{"compound": "Pb₆S₅Se", "space_group": "P3̄m1", "method": "hybrid DFT (HSE06)", "remark": "without LO-TO splitting", "highest Γ-point phonon frequency [1/cm]": 236}
{"compound": "MnCrCaP₂", "space_group": "I4̄m2", "system": "(100) plane strained biaxially by +3%", "method": "PET-OMat-S (machine-learned potential)", "remark": "without LO-TO splitting", "highest Γ-point phonon frequency [1/cm]": 387}
{"compound": "NbVMn2", "space_group": "Fm-3m", "system": "on the lattice of NbVMo2", "method": "DFT (r2SCAN)", "remark": "doubtful", "total magnetic moment per atom [μB per atom]": 0.35}
{"compound": "CdBe6S7", "space_group": "R3m", "method": "DFT (r2SCAN)", "lowest optical phonon frequency at Γ (imaginary shown as negative) [1/cm]": 44.42}
{"compound": "Ga₆InAs₅Sb₂", "space_group": "Imm2", "system": "(001) plane strained biaxially by -1%", "method": "HSEsol", "V/N [A^3/atom]": 24.3}
{"compound": "zinc-blende gallium mononitride", "space_group": "F4̄3m", "system": "(110) plane strained biaxially by -2%", "method": "PBEsol+D3(BJ)", "E_strained − E_unstrained [meV/atom]": 12.64, "average of the two in-plane principal stresses (tension taken as positive) [GPa]": -8.374}
{"compound": "Ti4Zn", "space_group": "I4/mmm", "system": "+2.4% biaxial strain in the (100) plane, other dimensions held", "method": "HSEsol", "calculated bandgap [eV]": 0.00}
{"compound": "Zn₄CaSi₃", "space_group": "P4/mmm", "method": "PET-OMat-S (machine-learned potential)", "shear modulus (VRH average) [GPa]": 29.93, "Hill Young's modulus EH [GPa]": 78.18, "elastic modulus C11 [GPa]": 101.8, "elastic modulus C12 [GPa]": 42.33, "elastic modulus C13 [GPa]": 54.31, "elastic modulus C33 [GPa]": 100.3}
{"compound": "WScMgCaO₆", "space_group": "Cm", "method": "SevenNet-l3i5 (machine-learned potential)", "shear modulus (VRH average) [GPa]": 65.79, "Hill Young's modulus EH [GPa]": 172.4, "Γ-point frequency of the computational cell's topmost phonon branch [1/cm]": 816.6, "ΔE_mix vs. C2/m Ca₂ScWO₆ and C2/m Mg₂ScWO₆ [meV/atom]": 12.17, "νH": 0.310, "longitudinal wave speed cL in a polycrystal [km s⁻¹]": 6.683}
{"compound": "wurtzite BAs", "space_group": "P63mc", "method": "DFT (r2SCAN)", "V/N [A^3/atom]": 13.7, "experiment": "BAs (F-43m): volume 13.63 Å³/atom (diffraction)"}
{"compound": "Ru₂V", "space_group": "Immm", "method": "DFT (r2SCAN)", "longest Ru bond length in the first coordination shell [Å]": 2.730}
{"compound": "Cu₂LiKBr₄", "space_group": "I222", "system": "under uniaxial strain of +0.5% in the [010] direction", "method": "PBEsol+D3", "calculated bandgap [eV]": 1.75}
{"compound": "InZnAuBa", "space_group": "R3m", "method": "BLYP", "V/N [A^3/atom]": 29.7}
{"compound": "SnK₂Se₃", "space_group": "P1̄", "system": "(001) plane strained biaxially by -0.5%", "method": "DFT (PBEsol)", "calculated lowest direct band-gap energy E_dir [eV]": 1.609}
{"compound": "ZnPdRhCd", "space_group": "F4̄3m", "method": "DFT (PBEsol)", "remark": "without LO-TO splitting", "highest Γ-point phonon frequency [1/cm]": 204}
{"compound": "Sn₃Pb₃S₂Se₄", "space_group": "P3̄m1", "system": "under uniaxial strain of +2.25% in the [11̄00] direction", "method": "DFT (r2SCAN)", "lowest optical phonon frequency at Γ (imaginary shown as negative) [1/cm]": -59.38}
{"compound": "Sr2Cr3As2O2", "space_group": "I-4m2", "system": "-3% biaxial strain in the (001) plane", "method": "hybrid DFT (HSE06)", "V/N [A^3/atom]": 17.0}
{"compound": "Mo2CP", "space_group": "P63/mmc", "method": "DFT (PBEsol)", "ΔHf [eV/atom]": -0.27}
{"compound": "GaPt₂CdBa", "space_group": "I4̄m2", "method": "r2SCAN+D3(BJ)-ATM", "DOS within ~0.2 eV of EF [states/eV per atom]": 0.458}
{"compound": "Sr₆Sb₂AsBr₃", "space_group": "C2/m", "method": "r2SCAN+D3(BJ)", "remark": "doubtful: it includes the strain energy of another functional's geometry", "ΔHf [eV/atom]": -1.84}
{"compound": "beta-plumbous oxide", "system": "(100) plane strained biaxially by +1%", "method": "rVV10", "remark": "without LO-TO splitting", "highest Γ-point phonon frequency [1/cm]": 392}
{"compound": "MoHfSi", "space_group": "P6̄2m", "method": "HISS", "calculated bandgap [eV]": 0.00}
{"compound": "t-hafnium(IV) oxide", "method": "DFT (PBEsol)", "remark": "doubtful: two programs disagree under PBEsol", "static εr": 81.9, "experiment": "HfO2 (phase not stated): static permittivity 25 (298 K)"}
{"compound": "hafnium zirconate", "space_group": "Cmmm", "method": "DFT (PBEsol)", "V/N [A^3/atom]": 12.5}